Task: estimate the MACE-MPA-0 (machine-learned potential) result for In$_{2}$NiAg$_{2}$Cu$_{7}$ intermetallic (Pmm2, no. 25).
Answer: compression modulus 107 GPa

Task: estimate the TPSS result for In$_{2}$GaPSb$_{2}$ (Imm2, no. 44).
Answer: theoretical VBM–CBM gap 0.00 eV

Q: What does mBJ give for hafnium oxide (HfO$_{2}$) (P4$_{2}$/nmc, no. 137)?
A: The theoretical VBM–CBM gap is 6.32 eV.
Experiment gives HfO2 (P21/c) a band gap of 5.9 eV.

Task: estimate the r²SCAN result for elpasolite Cs$_{2}$LiLaCl$_{6}$.
Answer: formation energy per atom -2.47 eV/atom